DFT results

Cu2BiPS2 (I4/mmm) by MACE-MPA-0 (machine-learned potential) → compression modulus 49 GPa
InLaN2 (P4/mmm), under 3 GPa pressure by PBEsol+D3 → volume 15.1 Å^3/atom
HfMnO3 (R3c), (0001)-plane biaxial strain: +1.5%, cell clamped out of plane by GGA-PBE → highest spin moment of any atom 4.400 Bohr magnetons, average in-plane normal stress (+ tensile, − compressive) 5.957 GPa
GaScYN3 (P3m1), biaxially strained by -1% in the (0001) plane by HSE06 hybrid DFT → theoretical smallest direct gap 2.910 eV
CrMo2Zr3N6 (P3m1) by GGA-PBE (remark: not the ground state; doubtful: it includes the strain energy of another functional's geometry) → formation energy -0.82 eV/atom
wurtzite MgTe, biaxially strained by +1% in the (11-20) plane by PET-MAD-S 1.6 (machine-learned potential) → E_strained − E_unstrained 1.222 meV/atom, average in-plane normal stress (+ tensile, − compressive) 0.554 GPa
ordered Zr0.5Ti0.5Ge (P-6m2), initially P3m1 by PET-OMAD-S (machine-learned potential) → formation energy -0.68 eV/atom
Sn2Pb2Au (Ccc2), biaxially strained by +1% in the (001) plane by MACE-MPA-0 (machine-learned potential) → E_strained − E_unstrained 0.865 meV/atom, average in-plane normal stress (+ tensile, − compressive) 0.487 GPa
scheelite-type KO4I by PBEsol+D3 → volume 16.6 Å^3/atom; vs experiment: volume 17.49 Å³/atom (diffraction)
Hf3GeO8 (P4/mmm) by PBE+U → volume 10.7 Å^3/atom
Ga4TeSe2S (P3m1), P3m1 order with 12% unlike pairs by PBEsol+D3(BJ) → volume 23.6 Å^3/atom
Pb7S4Se3 (R-3m), R-3m configuration, 29% heteroatomic pairs by GGA-PBE → formation energy -0.63 eV/atom
Mo2Ti2ZrN5 (C2/m), biaxially strained by -2% in the (001) plane by PET-OMat-S (machine-learned potential) → E_strained − E_unstrained 16.15 meV/atom, average in-plane normal stress (+ tensile, − compressive) -12.90 GPa
Cu3Ni2 (C2/m), biaxially strained by -4.5% in the (001) plane by GGA-PBEsol → volume 10.5 Å^3/atom
HfSi3C4 (P3m1) by GGA-PBE → mass density 5.420 g/cm³, ⟨dNN⟩ 1.936 Å, lattice parameter a 3.200 Å, lattice parameter c 10.73 Å, ⟨dNN⟩ (Hf site, 4-fold coordination) 2.125 Å
CuS (P4_2/mmc), under 10 GPa pressure by GGA-PBE → ΔV/V -10.60 %
ordered Ga0.5In0.5As0.5Sb0.5 (R3m), ε_[0001] = +3%, uniaxial by SevenNet-0 (machine-learned potential) → E_strained − E_unstrained 4.567 meV/atom, uniaxial stress (tension positive) 1.651 GPa
SnCo2 (P6_3/mmc), under 10 GPa pressure by GGA-PBEsol → DOS near EF (about ±0.2 eV) 1.482 states/eV per atom, electron spin polarization in an energy window around EF -48.32 %, highest spin moment of any atom 0.749 Bohr magnetons
Hg2SO4 (P2/c), -3% biaxial strain in the (001) plane by vdW-DF2 → reciprocal of the direction-averaged inverse hole effective mass 0.461 m_0, E_strained − E_unstrained 5.135 meV/atom, average in-plane normal stress (+ tensile, − compressive) -1.412 GPa
In3Au2Pd (Cmmm), (100)-plane biaxial strain: -3%, cell clamped out of plane by r2SCAN meta-GGA → average in-plane normal stress (+ tensile, − compressive) -6.257 GPa
CdZnSn2O6 (R3) by DFT-LDA (remark: doubtful: it includes the strain energy of another functional's geometry) → formation energy -1.65 eV/atom
Ni3PtFe4 (Cmmm), ε_[010] = -1%, uniaxial by GGA-PBE → volume 12.0 Å^3/atom
AlNbHfC (P-3m1) by DFT-LDA → formation energy -0.68 eV/atom
NiPt3Ge2Si2 (Pm) by PET-OMat-S (machine-learned potential) → lowest Γ-point phonon frequency excluding acoustic modes (imaginary reported as negative) 43.70 cm⁻¹
Bi2Te3, 2D slab, +1.5% in-plane biaxial strain by HSE06+D4 → theoretical smallest direct gap 1.718 eV
InBSeF4 (F-43m) by GGA-PBEsol → volume 13.4 Å^3/atom
Si5C3Ge2 (P3m1) by PET-MAD-S 1.6 (machine-learned potential) → lowest Γ-point phonon frequency excluding acoustic modes (imaginary reported as negative) 29.26 cm⁻¹
CdCl2-type NiCl2, biaxially strained by -2% in the (0001) plane by TASK → net magnetic moment μ 0.67 Bohr magnetons per atom
ordered Ga0.5Al0.5Sb (P-4m2) by DFT-LDA → Debye temperature from elastic constants 274.1 K
GeBi2Te4, sheet, +2% biaxial strain in its plane by HSE06 hybrid DFT (remark: doubtful: the step to a band edge, which was taken from another method's bands, may not hold here) → theoretical band-gap energy 0.44 eV
tetragonal ReCsO4 (I4_1/amd) by GGA-PBEsol → lowest Γ-point phonon frequency excluding acoustic modes (imaginary reported as negative) -57.42 cm⁻¹, ⟨ε∞⟩ 2.664, orientationally averaged refractive index in the long-wavelength limit 1.632, ne − no -0.004
Sc5FeN6 (P-3m1) by DFT-LDA (remark: doubtful) → DOS near EF (about ±0.4 eV) 0.234 states/eV per atom, electron spin polarization in an energy window around EF -69.38 %